First-principles data

Formula  Symmetry  System  Theory  Remark  Result  experiment
orthorhombic ordered InP0.25Sb0.75  Pmm2  -  DFT (PBEsol)  -  frequency of the lowest Γ-point optical mode (negative values denote imaginary frequencies) 36.44 1/cm  -
Ni4CuAl5  P-6m2  -  MACE-MPA-0 (machine-learned potential)  -  frequency of the lowest Γ-point optical mode (negative values denote imaginary frequencies) 61.17 1/cm  -
orthorhombic HgCuAgI4  P222  -  PBE+D3  -  frequency of the lowest Γ-point optical mode (negative values denote imaginary frequencies) -75.78 1/cm  -
CuAu-ordered GaAlN2  P-4m2  -  DFT (PBE)  -  frequency of the lowest Γ-point optical mode (negative values denote imaginary frequencies) 249.9 1/cm; mean electronic dielectric constant ε_∞ 5.226; polarization-averaged long-wavelength refractive index 2.286; extraordinary minus ordinary refractive index -0.007  Al0.5Ga0.5N (alloy, P63mc): electronic permittivity 4.4 (film, in the basal plane, infrared ellipsometry)
2H-WTe2  -  -  rev-vdW-DF2  -  frequency of the lowest Γ-point optical mode (negative values denote imaginary frequencies) 22.70 1/cm  -
SnGe7  P3m1  -  MACE-MPA-0 (machine-learned potential)  -  frequency of the lowest Γ-point optical mode (negative values denote imaginary frequencies) 46.60 1/cm  -
BSb  -  sheet  LAK  -  frequency of the lowest Γ-point optical mode (negative values denote imaginary frequencies) 73.83 1/cm  -
GaP  -  nanosheet  PW91  -  frequency of the lowest Γ-point optical mode (negative values denote imaginary frequencies) -102.8 1/cm  -
CuPt-type In0.5Ga0.5P  -  (0001) in-plane biaxial strain of +1.5%  DFT (PBE)  -  frequency of the lowest Γ-point optical mode (negative values denote imaginary frequencies) 65.23 1/cm  -
In3As2Sb  I-4m2  -  DFT-LDA  -  frequency of the lowest Γ-point optical mode (negative values denote imaginary frequencies) 41.27 1/cm  -
tetragonal ordered CaSe0.25Te0.75  P-4m2  -  DFT (PBEsol)  -  frequency of the lowest Γ-point optical mode (negative values denote imaginary frequencies) 24.07 1/cm; mean electronic dielectric constant ε_∞ 5.487; polarization-averaged long-wavelength refractive index 2.342; extraordinary minus ordinary refractive index -0.045  -
hexagonal WS2  P6_3/mmc  -  DFT-LDA  -  frequency of the lowest Γ-point optical mode (negative values denote imaginary frequencies) 36.75 1/cm  -
trigonal Ge3SSeTe  P3m1  -  SevenNet-l3i5 (machine-learned potential)  doubtful: it relaxed to a cell whose proportions differ from the given one's by over 8%  frequency of the lowest Γ-point optical mode (negative values denote imaginary frequencies) 33.12 1/cm  -
NaBiSn2O6  C2/m  -  MACE-MPA-0 (machine-learned potential)  -  frequency of the lowest Γ-point optical mode (negative values denote imaginary frequencies) -73.93 1/cm  -
trigonal ordered Hg0.5Zn0.5S0.5Se0.5  P3m1  (0001) in-plane biaxial strain of +0.8%  PET-MAD-S 1.6 (machine-learned potential)  -  frequency of the lowest Γ-point optical mode (negative values denote imaginary frequencies) 18.93 1/cm  -
trigonal ordered InP0.25As0.5Sb0.25  P3m1  -  DFT (PBEsol)  -  frequency of the lowest Γ-point optical mode (negative values denote imaginary frequencies) 26.01 1/cm  -